DFT results

Q: What does r2SCAN, from the optical spectrum give for MgPd2Sn2 [Pmmn]?
A: The Drude plasma frequency is 5.47 eV.

Q: What does r2SCAN+rVV10 give for Cu₂MgSiSe₂S₂ [C2]?
A: The K0 is 77 GPa.

Task: estimate the DFT (r2SCAN) result for Hf4CoGa [F-43m].
Answer: shear modulus 54 GPa and E-modulus 142 GPa

Task: estimate the r2SCAN+rVV10 result for a (110) slab of Cu₂InBSe₄ [I4̄].
Answer: specific surface energy 0.5 J/m2

Task: estimate the r2SCAN+rVV10 result for a (100) slab of B20 manganese silicide.
Answer: specific surface energy 2.1 J/m2

Q: What does DFT (r2SCAN) give for LaPdSiH [P4/nmm]?
A: The shear modulus is 42 GPa and the E-modulus is 108 GPa.

Task: estimate the DFT (r2SCAN) result for a (101̄0) slab of intermetallic ThRhSn [P6̄2m].
Answer: specific surface energy 1.3 J/m2

Q: What does DFT (r2SCAN) give for Ruddlesden–Popper Na₂Gd₂Ti₃O₁₀?
A: The net magnetization is 0.0 μB/atom.

Task: estimate the r2SCAN+U result for Cu2HgO4 [I41/a].
Answer: density 8.38 g/cm^3 and decomposition energy (negative if stable) 63 meV atom⁻¹

Q: What does r2SCAN with the coupling to phonons give for Sc₃Ni₄Si₄ (scandium nickel silicide) [Immm]?
A: The r2SCAN electronic specific heat coefficient γ, including any spin-orbit correction is 13.46 mJ/(mol K²).

Q: What does r2SCAN, quasi-harmonic to first order give for Sr₄Os₆O₁₉ (strontium osmium oxide) [I23]?
A: The αV/3 at room temperature (r2SCAN) is 5.1 ×10⁻⁶ K⁻¹, the average linear thermal expansion coefficient from 300 to 1000 K calculated with r2SCAN is 5.9 ×10⁻⁶ K⁻¹, the r2SCAN-calculated mean Grüneisen constant at room temperature is 0.86 and the αV BT (300 K, r²SCAN) is 2.02 MPa/K.

Task: estimate the DFT (r2SCAN) result for a (001) slab of CuGa₅Se₈ (copper gallium selenide) [P4̄2m].
Answer: E_vac − E_VBM 5.5 eV

Task: estimate the DFT (r2SCAN) result for AgAsO₂ [Pbca].
Answer: density 5.26 g/cm^3, decomposition energy (negative if stable) 69 meV atom⁻¹ and energy of cohesion 3.72 eV/atom

Q: What does DFT (r2SCAN) give for the (110) surface of NiPdTe [Pnma] (no spin) (remark: perhaps lowered by a distortion)?
A: The specific surface energy is 0.7 J/m2.

Q: What does DFT (r2SCAN) give for CeCdIn [P-3m1]?
A: The V/N is 28 Å^3/atom.

Task: estimate the DFT (r2SCAN) result for Heusler Pd₂MnSn.
Answer: calculated band gap 0.0 eV

Task: estimate the G0W0 with spin-orbit coupling result for Ag₂CdSiSe₃S [Cm].
Answer: calculated band gap 1.7 eV

Task: estimate the r2SCAN+U result for ZnCrF₅ (zinc chromium fluoride) [C2/c].
Answer: formation energy from the elements -2.8 eV/atom

Q: What does r2SCAN+rVV10 give for a (211) slab of intermetallic Co₃Ni₁₃ [Im3̄m]?
A: The specific surface energy is 2.8 J/m2.

Task: estimate the DFT (r2SCAN) result for intermetallic Y₂Al [Pnma].
Answer: ρ(300 K) for 8 nm × 8 nm wire (r2SCAN, SOC-corrected where applicable) 105.4 micro-ohm cm, Drude momentum relaxation time of electrons at room temperature in r2SCAN, with any spin-orbit coupling correction included 8.4 fs, phonon-limited electrical resistivity at 77 K from the Ziman formula 19.91 micro-ohm cm, plasma frequency (r2SCAN, with any SOC correction) 2.33 eV, d ln ρe-ph/dT at room temperature (r2SCAN, SOC-corrected where applicable) 0.353 % per K and maximum-to-minimum directional resistivity ratio from r2SCAN with any spin-orbit coupling correction 1.92

Q: What does r2SCAN+rVV10 give for Zn5Se4S [R3m]?
A: The phonon thermal conductivity κph in the direction where it is highest, from the Boltzmann equation with r2SCAN at room temperature is 15.94 W m-1 K-1.

Task: estimate the hybrid DFT (HSE06) result for TiV₂O₇ (titanium vanadium oxide) [Pa3̄].
Answer: V/N 16 Å^3/atom

Task: estimate the r2SCANh result for Rb₂SbB₃O₈ [P2₁/c].
Answer: calculated band gap 5.5 eV

Task: estimate the DFT (r2SCAN) result for Cu2GeSe3 [Cc].
Answer: shear modulus 30 GPa and E-modulus 77 GPa

Q: What does DFT (r2SCAN) give for CuSb (copper antimonide) [P6₃/mmc]?
A: The shear modulus is 29 GPa and the E-modulus is 78 GPa.

Task: estimate the DFT (r2SCAN) result for Al₂WO₆ (aluminum tungsten oxide) [P3̄1m].
Answer: K0 270 GPa

Q: What does DFT (r2SCAN) give for a (102) slab of BaH(OH) [Pnma]?
A: The specific surface energy is 0.4 J/m2.

Q: What does r2SCAN, from the optical spectrum give for ScPdSi (scandium palladium silicide) [Pnma]?
A: The Drude plasma frequency is 3.18 eV.

Q: What does r2SCAN+rVV10 give for As2SO6 [P21212]?
A: The V/N is 14 Å^3/atom.
When it is measured, the volume is 14.31 Å³/atom (diffraction).

Q: What does r2SCAN+rVV10 give for Ruddlesden-Popper Ba₂ZrO₄ [I4/mmm]?
A: The density is 6.08 g/cm^3, the decomposition energy (negative if stable) is -8 meV atom⁻¹ and the energy of cohesion is 6.57 eV/atom.

Task: estimate the hybrid DFT (HSE06) result for LaBi₅O₉ (lanthanum bismuth oxide) [Cm].
Answer: HSE06 density-of-states hole mass mdh 8.16 mₑ, p-type Fermi surface complexity factor calculated with the HSE06 hybrid functional 5.3, mh* in the lightest direction (HSE06) 0.91 mₑ, min[E_VB1(k) − E_VB2(k)] for the top two valence bands near the VBM (HSE06) 0.30 eV, assured hole Fermi surface complexity factor (HSE06) 4.6 and assured DOS mass md* for holes from HSE06 6.58 mₑ

Q: What does DFT (r2SCAN) give for intermetallic Nd₂Co₃Al₉ [Cmcm]?
A: The Drude plasma frequency calculated with r2SCAN is 2.63 eV, the r2SCAN resistivity of a square wire of width 8 nm at room temperature is 56.7 micro-ohm cm, the phonon-limited electrical resistivity at 77 K from the Ziman formula is 6.27 micro-ohm cm, the r2SCAN Drude scattering time τ at room temperature is 13.8 fs, the r2SCAN relative temperature coefficient of the electron-phonon resistivity, d(ln ρ)/dT, at room temperature is 0.384 % per K and the r2SCAN electrical resistivity anisotropy ratio (max/min) is 2.67.